Simulation summary

## As1 B2 P1 (P3m1), biaxially strained by +1.2% in the (0001) plane
GFN1-xTB (tight binding) results
calculated bandgap: 2.28 eV

## O8 Si3 Sn1 (Immm)
LAK results
average electron effective mass: 0.36 m_e

## O9 Sc4 Sr3 (R3), lattice fixed to that of Sr3Lu4O9
GGA-PBEsol results
remark: doubtful
hole effective mass m_h* harmonically averaged over directions: 2.142 m_e

## InAl5P5Sb (Cm)
HSE results
calculated lowest direct band-gap energy E_dir: 1.506 eV

## Cs1 Cu2 P1 (I4_1/amd)
GGA-PBEsol results
formation energy from the elements: -0.11 eV per atom

## Au1 Co2 Ni1 Pt4 (P4mm)
HSE results
remark: doubtful: it includes the strain energy of another functional's geometry
formation energy from the elements: -0.30 eV per atom

## Ca2 Ga1 Ir1 O6 (C2/m), biaxially strained by +1.5% in the (010) plane
BLYP results
density of states within about 0.2 eV of the Fermi energy: 0.521 states/eV per atom
spin polarisation near the Fermi level: -45.03 %
largest single-site spin moment (m_max): 0.910 μB

## Pb4 Sc1 Ti1 Zr4 (P4/m)
r2SCAN+SOC results
V/N: 23.4 Å³/atom

## MgBe3Se4 (P-43m)
rSCAN results
average electron effective mass: 0.40 m_e

## As1 F5 Fr2 O1 (I4mm), pressurized to 6 GPa
GGA-PBEsol results
calculated lowest direct band-gap energy E_dir: 2.996 eV

## Na2 O1 (P6_3mc)
HSE results
calculated bandgap: 3.07 eV

## Fe3 Ir1 (P6_3/mmc), biaxially strained by -1.5% in the (0001) plane
revTPSS results
density of states within about 0.2 eV of the Fermi energy: 1.200 states/eV per atom

## rhombohedral KNbO3, biaxially strained by -1.5% in the (11-20) plane
SCAN+rVV10 results
V/N: 12.6 Å³/atom
measured: unstrained KNbO3 (P4mm): volume = 12.98 Å³/atom (diffraction)

## Ga1 Sb1 Se1 (Cm), pressurized to 1 GPa
HSE results
average electron effective mass: 0.53 m_e

## Pt5 Rh2 (C2/m), uniaxial strain ε = +2% along [100]
MS-PBEl results
calculated bandgap: 0.00 eV

## Ag6Ge2O7 (P21), -1% uniaxial strain along [001]
GGA-PBEsol results
E_strained − E_unstrained: 0.090 meV per atom
uniaxial stress (tension positive): -0.233 GPa

## Mg1 O3 Ti1 (P4mm)
rev-vdW-DF2 results
remark: doubtful
hole effective mass m_h* harmonically averaged over directions: 1.421 m_e

## Ag1 Cl1 H2 O1 (Pmma)
HSE results
remark: doubtful: it relaxed to a cell whose proportions differ from the given one's by over 8%
formation energy from the elements: -0.82 eV per atom

## Al1 As2 In3 N2 (Pmm2)
LAK results
density of states within about 0.2 eV of the Fermi energy: 0.120 states/eV per atom

## KCdInCl6 (P312)
r²SCAN results
remark: doubtful
hole effective mass m_h* harmonically averaged over directions: 4.749 m_e

## Co1 Pd3 (P6_3/mmc), biaxially strained by +1.5% in the (0001) plane, cell otherwise fixed
r²SCAN results
density of states within about 0.2 eV of the Fermi energy: 1.111 states/eV per atom
spin polarisation near the Fermi level: -76.51 %
largest single-site spin moment (m_max): 2.299 μB
measured: unstrained Co1 Pd3 (phase not stated): ordered moment = 2 μB (for Co, neutron diffraction)

## α-NbO2 (I41/a)
CAM-B3LYP results
calculated lowest direct band-gap energy E_dir: 4.505 eV

## Hf1 Li1 Nb1 O6 Sr1 (F-43m)
B1WC results
calculated lowest direct band-gap energy E_dir: 3.904 eV

## Fe4Ni5Pt (Amm2)
r²SCAN results
V/N: 11.6 Å³/atom

## Mg3 O6 Sn2 Zn1 (P4mm), pressurized to 4.5 GPa
HSE06+D3 results
dilatation ΔV/V: -14.20 %

## Co7Ni (I4/mmm), on the lattice of Co7Ir
r²SCAN results
magnetization M: 1.78 μB per atom

## Cr2 Pd1 Te6 (P-31m), pressurized to 2 GPa
HSE results
magnetization M: 0.59 μB per atom

## Fe1 Ga1 (P4/mmm), lattice fixed to that of PtFe
r²SCAN results
magnetization M: 0.00 μB per atom

## Cr2 Ta5 (R-3m), biaxially strained by +0.75% in the (0001) plane
PET-OMAD-S (machine-learned potential) results
E_strained − E_unstrained: 1.307 meV per atom
mean in-plane stress (negative in compression): 1.799 GPa

## Ag1 Mo1 O6 Sr2 (C2/m)
GGA-PBEsol results
density of states within about 0.2 eV of the Fermi energy: 0.428 states/eV per atom

## Al1 Co1 Mo1 Ru1 (Pmmm)
GGA-PBEsol results
Debye temperature (elastic): 443.0 K

## Co2 Rh3 (Cmmm)
AM05 results
magnetization M: 0.87 μB per atom